Simulation summary

formula	symmetry	system	functional	remark	result	measured
Cs4AuBr7	C2/m	197Au Mössbauer spectrum	r2SCAN+rVV10	-	ΔE_Q(Au) -2.81 mm/s; principal component of the electric field gradient at the gold site -26.2 ×10²¹ V/m²; quadrupole asymmetry parameter for gold 0.27	-
tetragonal Eu₂IrH₅	I4mm	-	r2SCAN+U	-	Curie temperature 21 K; mean-field ordering temperature 32 K; Weiss temperature 32 K; magnon bandwidth 5.5 meV; spin-wave stiffness 4.8 meV Å²; exchange stiffness constant 0.26 pJ/m	Eu2IrH5 (Fm-3m): Curie temperature 20 K
Co4Ir	I4/m	193Ir Mössbauer spectrum	r²SCAN	-	ΔE_Q(Ir) 0.22 mm/s; principal component of the electric field gradient at the iridium site 1.42 ×10²¹ V/m²; quadrupole asymmetry parameter for iridium 0.00	-
V2Ir3Pt	Cmmm	-	r2SCAN+SOC	-	μ_orb of Pt (spins ∥ c) 0.025 Bohr magnetons; Pt orbital moment for magnetization along the b axis 0.012 Bohr magnetons	-
W(111)/1L-WSSe (S side down)	-	-	r2SCAN+rVV10	the sheet didn't stay whole	vacuum level change (sheet-covered minus bare surface) -0.158 eV	-
Fm-3m K2SnCl6(100) on Fm-3m PbSe(100)	-	-	r2SCAN+rVV10 with HSE06 band edges	this method missed its lab check	band offset CBM(K₂SnCl₆) − CBM(PbSe) 0.84 eV	-
orthorhombic V₆Ru₅Pt	Cmmm	-	r²SCAN	-	principal component of the electric field gradient at the platinum site 2.65 ×10²¹ V/m²; quadrupole asymmetry parameter for platinum 0.21	-
orthorhombic MnAlSi	Pnma	electron transport	HSE06+SOC	-	maximum PF/τ at 300 K with a Seebeck coefficient of at least 100 μV/K in magnitude 13 ×10¹⁰ W/(m K² s)	-
triclinic Zr₆Pd₅Pt	P1̄	-	r²SCAN	-	principal component of the electric field gradient at the platinum site -17.7 ×10²¹ V/m²; quadrupole asymmetry parameter for platinum 0.96	-
monoclinic sodium iron(III) sulfate (NaFe(SO₄)₂)	C2/m	evaluated at temperature T = 300 K	r2SCAN+U	-	lattice thermal conductivity along the a axis 1.8 W m-1 K-1; κ_lat (b axis) 3.3 W m-1 K-1; lattice thermal conductivity κ_l in the c direction 1.2 W m-1 K-1	-
orthorhombic MnInGaO₄	Imma	-	r2SCAN+U	-	S_vib(50 K) 7.0 J/(mol K)	-
tetragonal Na₂CaP₄O₁₂	P4/nbm	evaluated at temperature T = 300 K	r²SCAN	-	lattice thermal conductivity along the a axis 2.3 W m-1 K-1; κ_lat (b axis) 2.3 W m-1 K-1	-
LiMnPu2O8	Cmmm	-	r²SCAN	-	magnetic moment 0.67 μB per atom	-
spinel ZnFe2O4	Fd-3m	-	HSEsol	-	volume 10.5 Å^3/atom	volume 10.74 Å³/atom (diffraction)
cubic Fr₂NaMoCl₆	Fm3̄m	-	r2SCAN+SOC	-	MAE per unit volume 0.0021 MJ/m³; E_MAE 0.0037 meV per magnetic atom	-
PdPt2F9	C2	-	r²SCAN	-	total spin magnetization with SOC 0.99 μB per formula unit	-
RbCl2F8	C2/m	-	r²SCAN	-	m_e* along a 39 m_e; m_e*[010] 43 m_e	-
orthorhombic Gd₃Ir	Pnma	-	r²SCAN	-	principal component of the electric field gradient at the iridium site 23.9 ×10²¹ V/m²; quadrupole asymmetry parameter for iridium 0.54; modulus of the iridium nuclear quadrupole coupling e²Qq/h 471 MHz; highest nuclear quadrupole resonance frequency of iridium 247 MHz	-
triclinic Ta₃Nb₃Au	P1̄	-	r²SCAN	-	principal component of the electric field gradient at the gold site 8.73 ×10²¹ V/m²; quadrupole asymmetry parameter for gold 0.64; modulus of the gold nuclear quadrupole coupling e²Qq/h 115 MHz; highest nuclear quadrupole resonance frequency of gold 61.5 MHz	-
monoclinic Sr₂BiScO₆	P2₁/c	V_Bi	r2SCAN with HSE06 band edges	-	number of unpaired electrons (q = +3) 2; number of unpaired electrons (q = +2) 1; number of unpaired electrons (q = +1) 0.00; number of unpaired electrons (q = -1) 0.00	-
hexagonal delafossite copper scandium oxide	-	electron transport	r2SCAN+SOC	-	maximum PF/τ at 300 K with a Seebeck coefficient of at least 100 μV/K in magnitude 15 ×10¹⁰ W/(m K² s)	-
monoclinic MnP₄O₁₁	P2₁/c	evaluated at temperature T = 300 K	r2SCAN+U	-	lattice component of thermal conductivity (κ_l) 1.2 W m-1 K-1; isotopically pure lattice thermal conductivity 1.2 W m-1 K-1; lattice contribution to the thermal conductivity with 100 nm grains 1.1 W m-1 K-1; lattice thermal diffusivity 0.63 mm²/s; heat-capacity-weighted anharmonic phonon linewidth as a percentage of frequency 2.9	-
tetragonal Zr₃Cu₂Au	P4mm	Au-197 Mossbauer data	r²SCAN	-	ΔE_Q(Au) -0.85 mm/s; principal component of the electric field gradient at the gold site -8.05 ×10²¹ V/m²; quadrupole asymmetry parameter for gold 0.00	-
orthorhombic Mg₂Ir₂Sn	Immm	-	r²SCAN	-	modulus of the iridium nuclear quadrupole coupling e²Qq/h 482 MHz; highest nuclear quadrupole resonance frequency of iridium 244 MHz	-